According to MACE-MPA-0 (machine-learned potential), TiHfCN (space group P4/mmm) (+1.5% biaxial strain in the (001) plane) (remark: without LO-TO splitting) has a highest Γ-point phonon frequency of 560 1/cm.
According to GGA-PBE, ScGaN2 (space group P4/mmm) (remark: without LO-TO splitting) has a highest Γ-point phonon frequency of 530 1/cm.
At the PET-OMAD-S (machine-learned potential) level, α-quartz SiO2 (space group P3221) (remark: without LO-TO splitting) shows a highest Γ-point phonon frequency of 1125 1/cm. Experiment gives it a highest zone-centre phonon of 1157 cm⁻¹ (1.5 K, infrared reflectivity fit).
According to GGA-PBEsol, Pb4SSe3 (space group P4/mmm) (remark: without LO-TO splitting) has a highest Γ-point phonon frequency of 172 1/cm.
At the GGA-PBEsol level, NaInS2 (space group R-3m) (remark: without LO-TO splitting) shows a highest Γ-point phonon frequency of 284 1/cm. Experimentally, NaInS2 (rhombohedral layered, R-3m) has a highest zone-centre phonon of 293 cm⁻¹ (film, 300 K, Raman).
According to MEAM (force field), rock-salt TiN ((001) biaxial strain, ε = +2%) (remark: without LO-TO splitting) has a highest Γ-point phonon frequency of 519 1/cm.
At the GGA-PBE level, NbMo (space group Pm-3m) (in the WMo lattice) (remark: without LO-TO splitting) shows a highest Γ-point phonon frequency of 271 1/cm.
According to RPBE, AlScO3 (space group C2/m) (remark: without LO-TO splitting) has a highest Γ-point phonon frequency of 748 1/cm.
According to GFN1-xTB (tight binding), WMoS2Se2 (space group P-6m2) (-1% [1-100] uniaxial strain) (remark: without LO-TO splitting) has a highest Γ-point phonon frequency of 439 1/cm.
According to PBE+D3(BJ), 1T-TiSe2 ((0001) biaxial strain, ε = -1%) (remark: without LO-TO splitting) has a highest Γ-point phonon frequency of 319 1/cm.
According to GGA-PBEsol, RbNaH2O2 (space group Pm) (-3% [001] uniaxial strain) (remark: without LO-TO splitting) has a highest Γ-point phonon frequency of 3714 1/cm.
According to GGA-PBEsol, MnFe (space group P4/mmm) (uniaxial ε_[001] = +2.4%, ε⊥ = 0) (remark: doubtful; without LO-TO splitting) has a highest Γ-point phonon frequency of 162 1/cm.
At the GFN1-xTB (tight binding) level, In2Ga3AlP6 (space group P3m1) (remark: without LO-TO splitting) shows a highest Γ-point phonon frequency of 385 1/cm.
At the r²SCAN level, KLaSn2O6 (space group P4/mmm) (remark: without LO-TO splitting) shows a highest Γ-point phonon frequency of 760 1/cm.
At the PET-MAD-S 1.6 (machine-learned potential) level, GaAlN2 (space group P3m1) ((0001) biaxial strain, ε = -3%) (remark: without LO-TO splitting) shows a highest Γ-point phonon frequency of 746 1/cm.
According to r²SCAN, GaInN2 (space group P3m1) (remark: without LO-TO splitting) has a highest Γ-point phonon frequency of 661 1/cm.
According to rev-vdW-DF2, SnGeO2 (space group P4/nmm) (+3% [110] uniaxial strain) (remark: without LO-TO splitting) has a highest Γ-point phonon frequency of 508 1/cm.
According to PET-OMAD-S (machine-learned potential), Cd2Bi (space group P6/mmm) (in the In2Bi lattice) (remark: without LO-TO splitting) has a highest Γ-point phonon frequency of 78 1/cm.
According to GGA-PBEsol, Zn2STe (space group R3m) (remark: without LO-TO splitting) has a highest Γ-point phonon frequency of 298 1/cm.
According to DFT-LDA, PbS (space group P6_3mc) (remark: without LO-TO splitting) has a highest Γ-point phonon frequency of 246 1/cm. As measured, PbS (Fm-3m) has a highest zone-centre phonon of 65.04 cm⁻¹ (300 K, zone-centre TO phonon).
According to GGA-PBE, Cu3TeS3Cl (space group R3m) (-0.8% biaxial strain in the (10-10) plane) (remark: without LO-TO splitting) has a highest Γ-point phonon frequency of 335 1/cm. Experiment gives unstrained Cu3TeS3Cl (R3m) a highest zone-centre phonon of 359 cm⁻¹ (powder, Raman).
At the PET-OMAD-S (machine-learned potential) level, InGaSb2 (space group P3m1) (remark: without LO-TO splitting) shows a highest Γ-point phonon frequency of 202 1/cm.
At the GGA-PBEsol level, BiTlSe2 (space group R-3m) (remark: without LO-TO splitting) shows a highest Γ-point phonon frequency of 144 1/cm.
According to PET-OMAD-S (machine-learned potential), In2PAs (space group P-4m2) ((110) biaxial strain, ε = -1%) (remark: without LO-TO splitting) has a highest Γ-point phonon frequency of 302 1/cm.